Simulation summary

| Crystal | Symmetry | Case | Method | Calculated bandgap energy [eV] | measured |
|---|---|---|---|---|---|
| hexagonal PbB2O3F2 | P6_3cm | - | HSE06 | 6.83 | - |
| monoclinic Rb3SiS3 | C2/m | - | HSE06 | 3.72 | - |
| tetragonal Ni2Y2Li | P4/mbm | - | r²SCAN+rVV10 | 0.00 | - |
| cubic LiTcO4 (lithium pertechnetate) | Fd-3m | - | r2SCAN | 3.64 | - |
| tetragonal Sn3PdBa | I4mm | - | r2SCAN | 0.00 | - |
| orthorhombic ZnNiLa | Pnma | - | PBE | 0.00 | - |
| ThTaN3 | Pm-3m | - | HSE06 | 0.88 | - |
| wurtzite BeO | P63mc | start: r²SCAN | GW (G0W0 from r²SCAN) | 11.18 | band gap = 10.4 eV |
| orthorhombic AuHgTlTe2 | Pnma | - | r²SCAN+rVV10 | 0.55 | - |
| Ba3Hf2O7 | I4/mmm | - | HSE06 | 5.19 | - |
| hexagonal B4Se3S3 | P6_3/m | - | HSE06 | 2.51 | - |
| trigonal CdZr2MgLi2 | P3m1 | - | r2SCAN | 0.00 | - |
| monoclinic RuMnNa2O4 | P2/m | - | HSE06 | 1.72 | - |
| KMoO3 | Pm-3m | - | HSE06 | 0.00 | - |
| rhombohedral PdK5Sb2 | R-3m | - | r2SCAN | 0.00 | - |
| trigonal NpNa2F6 | P321 | - | r²SCAN+rVV10 | 1.52 | - |
| tetragonal CsPO2F2 (cesium difluorophosphate) | I4_1md | - | HSE06 | 6.97 | - |
| orthorhombic RhSbSe2S | Pnma | - | HSE06 | 1.18 | - |
| Pb2CdF6 | Immm | - | DD-r²SCANH with spin-orbit coupling | 6.62 | - |
| Cd2MnUO6 | C2/c | - | r²SCAN+U | 1.00 | - |
| monoclinic BaSi3P2S4 | C2 | - | r²SCAN+rVV10 | 2.48 | - |
| Fe2CoSi | P-43m | - | r2SCAN | 0.00 | - |
| triclinic HfFeF6 | P-1 | - | r²SCAN+U | 3.46 | - |
| Ba2TiPoO6 | Fm-3m | - | HSE06 | 3.35 | - |
| monoclinic CsTiCl3 (cesium titanium trichloride) | C2/m | - | r²SCAN+U | 1.82 | - |
| rhombohedral CoNiLa2O6 | R-3 | - | r²SCAN+U | 0.58 | - |
| PdO2 | P42/mnm | - | HSE06 | 0.49 | - |
| cubic BiAcRa2O6 | Fm-3m | - | r²SCANh | 3.49 | - |
| CaCu5-type Cu5Eu | - | - | r2SCAN | 0.00 | band gap = 0 eV (metallic, no gap) |
| Ra2AgO3 | P42/mmc | - | r2SCAN | 0.00 | - |
| orthorhombic Mn2SeS | Pmc2_1 | - | HSE06 | 3.55 | - |
| monoclinic VNBr2 | C2/m | - | HSE06+D3 | 2.99 | - |